wurtzite AlAs by RPBE -> lowest optical phonon at the zone centre (negative if imaginary) 73.49 cm⁻¹
monoclinic N2NbTi in C2/m, uniaxial [010] strain of +0.75% by GGA-PBEsol -> volume 10 Å³/atom
L12 FePt3, same cell size and shape as VPt3 by AM05 -> density of states within about 0.2 eV of the Fermi level 1.095 states/eV per atom, mean Fermi velocity 3.169 10⁵ m/s, spin polarisation near the Fermi level -37.85 %, largest spin moment on one atom 3.270 μB; vs expt.: unstrained FePt3 (Cu3Au type, Pm-3m): ordered moment 3.3 μB (for Fe, atomically ordered, neutron diffraction)
marcasite-type RuAs2 in Pnnm, at 8 GPa by MACE-MPA-0 (machine-learned potential) -> lowest optical phonon at the zone centre (negative if imaginary) 119.1 cm⁻¹
rhombohedral Fe2O6SrTi in R32 by LAK (remark: not the ground state) -> largest spin moment on one atom 4.107 μB
zeta-Nb2O5, uniaxial ε_[100] = -1.5%, ε_⊥ = 0 by GGA-PBEsol (remark: doubtful) -> hole mass (harmonic mean over directions) 3.233 m_e
orthorhombic Ag5In3Sb4 in Pmm2 by GGA-PBEsol -> volume 23 Å³/atom
2H-Se2W in P6_3/mmc by rVV10 -> elastic constant C13 14.02 GPa, elastic constant C33 56.00 GPa, elastic constant C44 14.49 GPa, Poisson's ratio (Hill average) 0.230; vs expt.: Se2W (2H, P63/mmc): C33 52.1 GPa (few layers, 300 K, Raman spectroscopy with linear chain analysis), C44 18.6 GPa (few layers, 300 K, Raman spectroscopy with linear chain analysis)
Ni in Im-3m by LDA -> net magnetic moment 0.4 μB/atom; vs expt.: Ni (bcc, Im-3m): saturation moment per atom 0.52 μB (film under 3.5 nm thick on GaAs(001))
monoclinic NbO5V in Pm, biaxially strained by +1.6% in the (001) plane, cell otherwise fixed by GGA-PBEsol -> calculated smallest direct gap 1.273 eV
Li2NbTaO6 in R-3, R-3 order with 100% unlike pairs by revPBE (remark: doubtful: it includes the strain energy of another functional's geometry) -> energy relative to the R3 order 0.757 meV/atom
orthorhombic Fe2Mn in Fmmm, (001) in-plane biaxial strain of -3% by PET-OMat-S (machine-learned potential) -> volume 11 Å³/atom
NaCl-type AsIn, (111) in-plane biaxial strain of +0.8% by LDA (remark: without LO-TO splitting) -> highest zone-center phonon frequency 125 cm-1; vs expt.: unstrained AsIn (zincblende, F-43m): highest zone-centre phonon 217.4 cm⁻¹ (300 K, polarized micro-Raman)
Ba2LaAg3O6 in P4/mmm by PW91 (remark: doubtful: it includes the strain energy of another functional's geometry) -> formation energy -1.6 eV/atom
tetragonal BrClH2Sr2 in P4mm by PET-OMAD-S (machine-learned potential) -> elastic constant C44 24.96 GPa, Poisson's ratio (Hill average) 0.261, longitudinal speed of sound in a polycrystal 4.005 km/s, transverse speed of sound in a polycrystal 2.276 km/s, elastic Debye temperature 278.1 K
monoclinic Ag2In3 in C2/m by SevenNet-0 (machine-learned potential) -> bulk modulus 50 GPa
rhombohedral AgAuCl2 in R-3m by GGA-PBEsol (remark: without LO-TO splitting) -> highest zone-center phonon frequency 192 cm-1
Sr2HfTiO6 in Amm2 by GGA-PBEsol (remark: without LO-TO splitting) -> highest zone-center phonon frequency 781 cm-1
rhombohedral ordered YPtAs0.5Sb0.5 in R3m by GGA-PBE -> lowest optical phonon at the zone centre (negative if imaginary) 53.95 cm⁻¹
rhombohedral ordered ZnS0.5Se0.5 in R3m by GGA-PBEsol -> bulk modulus 71 GPa
trigonal ordered ZnS0.75Se0.25 in P3m1 by HSE06@PBE -> calculated band gap 2.7 eV
orthorhombic ordered InP0.4As0.6 in Imm2, (010) in-plane biaxial strain of +2% by PET-MAD-S 1.6 (machine-learned potential) -> lowest optical phonon at the zone centre (negative if imaginary) 46.22 cm⁻¹
rhombohedral C2TaV in R-3m by SCAN -> density of states within about 0.2 eV of the Fermi level 0.404 states/eV per atom, mean Fermi velocity 4.982 10⁵ m/s
cubic BiHf2NaO6 in Fm-3m by r²SCAN -> volume 14 Å³/atom